DFT results

indium aluminum phosphide (In3AlP4) in Cm, (010) face, 6.2 Å thick layer by HSE06@PBE → calculated Eg 1.3 eV [expt.: In3AlP4 (alloy, P63mc): band gap = 2.05 eV (nanostructure, 300 K, cathodoluminescence)]